Formula & Space group & Case & experiment & Functional & Volume [A^3/atom] \\
\hline
SnGe4Si & Imm2 & - & - & HSE06 & 24 \\
orthorhombic Cu2GeSe3 & - & +0.5% biaxial strain in the (001) plane & unstrained Cu2GeSe3 (Cc): volume 21.48 Å³/atom (293 K, diffraction) & r²SCAN & 22 \\
ZrNbV4 & F-43m & -0.5% uniaxial strain along [111] & - & HSE06 & 15 \\
AgAlSnS4 & I-4 & - & - & PBEsol & 23 \\
ordered FeAl0.75Ga0.25Ge & I4mm & - & - & PBEsol & 14 \\
ZrCoBi & F-43m & - & - & LDA & 19 \\
MoTaC2 & P6_3/mmc & - & - & PBEsol & 11 \\
ordered In0.5Al0.5P0.75Sb0.25 & R3m & -1% biaxial strain in the (11-20) plane & - & HSE06 & 25 \\
Nb5WC3 & P3m1 & - & - & HSE06 & 14 \\
YPdGe2 & R-3m & - & - & WC & 19 \\
ordered ScSe0.5S0.5 & R-3m & - & - & AM05 & 18 \\
InAl3Sb4 & Pmm2 & - & - & LDA & 30 \\
L10 CoPt & P4/mmm & - & volume 13.34 Å³/atom (diffraction) & PBEsol & 13 \\
VCrNi8 & P4/m & - & - & MACE-MPA-0 (machine-learned potential) & 11 \\
ordered MgZn0.25Cd0.75In & P-43m & - & - & MS-PBEl & 24 \\
SrCaSnO4 & Pmc2_1 & - & - & HSE06 & 14 \\
In & I4/mmm & +1.5% biaxial strain in the (100) plane & unstrained In (I4/mmm): volume 25.49 Å³/atom (diffraction) & r²SCAN & 27 \\
SrCa2Se3 & P-3m1 & - & - & PET-OMat-S+D3(BJ) (machine-learned potential) & 27 \\
TaTiN2 & P321 & - & - & PET-OMAD-S (machine-learned potential) & 11 \\
A-type La2O3 & - & - & La2O3 (Ia-3): volume 18.62 Å³/atom (diffraction) & LDA & 16 \\
Ba2Au3Ge & Pmm2 & - & - & HSE06 & 28 \\
Cd5ZnSSe5 & R3 & - & - & PBEsol & 26 \\
NaLiZnGeSe4 & Pc & - & - & r²SCAN & 26 \\
Sc4InAl & P-6m2 & - & - & PBEsol & 22 \\